First-principles data

HSE06+D3 run on rhombohedral ZrS2 (R-3m) finished: calculated band gap = 1.76 eV; vs measured: ZrS2 (C6, P-3m1): band gap 1.68 eV (indirect)
r2SCAN+SOC run on hexagonal CaCuIn (P-62m), (10-10) surface, slab thickness = 12.7 Å finished: calculated band gap = 0.00 eV
PBEsol run on tetragonal Mg4RhNi (P4/mmm), (110) surface, slab thickness = 11.0 Å finished: calculated band gap = 0.00 eV
HISS run on monoclinic Ga2AlBAs4 (Cm) finished: calculated band gap = 1.51 eV
rVV10 run on triclinic PtTeSeS3 (P1) finished: calculated band gap = 0.00 eV
HSE06 run on cubic Ba2P (Fd-3m), (110) surface, slab thickness = 11.6 Å finished: calculated band gap = 0.00 eV
HISS run on LiO (Pnma), (001) surface, 15.4 Å film finished: calculated band gap = 4.77 eV; vs measured: bulk LiO (P63/mmc): optical gap 3.0 eV (powder, 295 K, UV/Vis diffuse reflectance)
PBEsol run on cubic Sr2HgGe (Fm-3m) finished: calculated band gap = 0.00 eV
rMS-RPBEl run on orthorhombic La5CoAu2 (Pbam), (100) surface, slab thickness = 13.5 Å finished: calculated band gap = 0.00 eV
rMGGAC run on tetragonal ordered Mg2Hf0.5Zr0.5Pb (P4/mmm) finished: calculated band gap = 0.00 eV
r2SCAN+SOC run on tetragonal Pt2Au (I4/mmm) finished: calculated band gap = 0.00 eV
r2SCAN run on rhombohedral ordered InAs0.4Sb0.6 (R-3m), (11-20) surface, slab thickness = 8.2 Å finished: calculated band gap = 0.00 eV; vs measured: bulk InAs0.4Sb0.6 (alloy, F-43m): optical gap 0.1 eV (298 K, approximate composition of gap minimum; may be raised by Moss-Burstein shift, optical absorption)